## PtTi₃Se₆ (R-3)
HSE06 hybrid DFT results
computed band gap: 0.0 eV

## Cs₄SnO₄ (P2₁/c)
HSE06 hybrid DFT results
computed band gap: 4.1 eV

## C₇H₅KO₅S (P-1)
HSE06 hybrid DFT results
computed band gap: 4.6 eV

## NiAl₂Br₈ (C2/c)
HSE06 hybrid DFT results
computed band gap: 3.5 eV

## RbPHSe₃ (C2/m)
HSE06 hybrid DFT results
computed band gap: 2.0 eV

## LiPtBr4 (P21/c)
r2SCAN+rVV10 results
computed band gap: 0.8 eV

## C10H16CoN2O4S4 (P21/c)
HSE06 hybrid DFT results
computed band gap: 3.8 eV

## Ca₂YbTaO₆ (Pc)
r2SCAN meta-GGA results
computed band gap: 1.0 eV

## Ru₉Al₃B₈ (P-62m)
r2SCAN meta-GGA results
computed band gap: 0.0 eV

## Gd2S3-type Sc₂O₃ (Pnma)
HSE06 hybrid DFT results
computed band gap: 4.0 eV
measured: Sc2O3 (Ia-3): optical gap 5.65 eV (polycrystal, Tauc analysis of the UV absorption edge)

## C₂H₂Cu₃I₂N₃ (P2/c)
HSE06 hybrid DFT results
computed band gap: 3.6 eV

## Li4PaSe4 (C2/m)
HSE06 hybrid DFT results
computed band gap: 2.6 eV